Calculated properties

beta-trigermanium tetranitride, (0001) surface, film thickness 7.7 Å
functional: HSE06@PBE
EA: 4.75 eV

FeCaOS (P63mc, No. 186)
functional: PBEsol
remark: not the ground state
a: 3.726 Å
unit cell dimension c: 10.89 Å
lab value: a = 3.752, c = 11.349 Å (293 K, diffraction)

InMn2LiTe4 (I-42m, No. 121), neutral Mn vacancy defect (Vac_Mn), 32-atom supercell
functional: BLYP
net spin magnetization integrated over the cell: 2.998 μB
maximum local spin moment: 4.093 μB

α-titanium (P63/mmc, No. 194), (0001) surface, film thickness 4.6 Å
functional: PBEsol
mean density of states in a window of roughly ±0.2 eV centred on E_F: 1.954 states/eV per atom

Be3MgO4 (P3m1, No. 156), (11-20) surface, film thickness 5.7 Å
functional: HSE06@PBE
theoretical lowest direct bandgap: 5.746 eV

TiZrHfN3 (Imm2, No. 44), (010) surface, film thickness 8.9 Å
functional: r2SCAN
remark: doubtful: it includes the strain energy of another functional's geometry
specific surface energy: 1.57 J m⁻²

Pd4Y3 (R-3, No. 148), Au-on-Pd substitution (Au_Pd) (site 2 of 3), doped with 6.25% gold
functional: PBE
mean density of states in a window of roughly ±0.4 eV centred on E_F: 0.541 states/eV per atom

Si2CN4 (Aea2, No. 41), (100) surface, film thickness 11.1 Å
functional: PBE0@PBE
theoretical lowest direct bandgap: 5.897 eV

ZnHg3Cd2Te6 (P3m1, No. 156), neutral Cd-on-Hg antisite (Cd_Hg) (site 2 of 3), 36-atom supercell
functional: PBEsol
theoretical energy separation between the highest filled and lowest empty states: 0.000 eV

AlIn5As2Sb4 (Pm, No. 6)
functional: r2SCAN
a: 7.763 Å
lattice parameter b: 4.485 Å
unit cell dimension c: 10.98 Å
mass density: 5.374 g/cm³
⟨d_NN⟩: 2.676 Å
β (conventional cell): 90.12 degrees

L12 MnNi3 (Pm-3m), (111) surface, 6.1 Å film
functional: PBEsol
mean density of states in a window of roughly ±0.2 eV centred on E_F: 1.377 states/eV per atom
DOS spin polarization near E_F: -26.03 %
maximum local spin moment: 3.376 μB

Zn2GeSiN4 (Pc, No. 7), neutral Si-on-Ge antisite (Si_Ge), 32-atom supercell
functional: PBEsol
average outward relaxation of the first-neighbor shell around the defect: -0.093 Å
greatest distance moved by any host atom: 0.100 Å

MgCdZnTe3 (P63mc), As substituting for Te (next to 1 Cd and 3 Mg), 1 in 18
functional: PBEsol
a: 4.428 Å
unit cell dimension c: 22.15 Å
average bond length at the dopant site (4 nearest neighbors): 2.533 Å
relative change in mean atomic volume: -1.517 %

aluminum orthotantalate (AlTaO4) (C2/m, No. 12), (100) surface, film thickness 17.4 Å
functional: SevenNet-0 (machine-learned potential)
specific surface energy: 1.36 J m⁻²

beta-CdH2O2, ultrathin sheet, 4 layers thick
functional: optB88-vdW
cleaving energy: 0.61 J m⁻²

H4MgCdO4 (C2/m, No. 12)
functional: r²SCAN+D3(BJ)
remark: doubtful: it includes the strain energy of another functional's geometry
enthalpy of mixing ΔH_mix from the P-3m1 end members H2CdO2 and H2MgO2: 14.90 meV/atom

MoWGeSi3 (P4mm, No. 99), Ga-on-Ge substitution (Ga_Ge), substitution level 1/4
functional: PBE
energy of substitution: -0.11 eV

ZnMgSe2 (R3m, No. 160), (11-20) surface, film thickness 6.1 Å
functional: PBEsol
IP: 5.82 eV

Al5Ag3 (Amm2, No. 38), neutral Al-on-Ag antisite (Al_Ag) (next to 4 Ag and 8 Al), 32-atom supercell
functional: PBEsol
average outward relaxation of the first-neighbor shell around the defect: -0.004 Å
greatest distance moved by any host atom: 0.044 Å

GeSi5N8 (Pm, No. 6), neutral Ge-on-Si antisite (Ge_Si) (site 2 of 5), 28-atom host supercell, chemical potentials taken from the elemental phases
functional: MACE-MPA-0+D3(BJ) (machine-learned potential)
formation energy: 2.43 eV

Pt (Fm-3m), Ni substituting for Pt, 12.5% Ni
functional: WC
mean density of states in a window of roughly ±0.4 eV centred on E_F: 1.472 states/eV per atom
DOS spin polarization near E_F: -22.04 %
maximum local spin moment: 0.913 μB

MgZn2O3 (R3), neutral Zn vacancy (site 2 of 2), 24-atom cell
functional: PBEsol
remark: doubtful: the moment doesn't fit the electron count, so bands are partly filled on this k-mesh
net spin magnetization integrated over the cell: 1.841 μB
maximum local spin moment: 0.308 μB

ZnV2O6 (C2), neutral Zn vacancy, 36-atom cell
functional: PBE
net spin magnetization integrated over the cell: 2 μB
maximum local spin moment: 0.155 μB

ZrTi3O8 (C222)
functional: LDA
theoretical largest spacing between adjacent energy levels near the Fermi level: 2.155 eV
theoretical energy separation between the highest filled and lowest empty states: 2.155 eV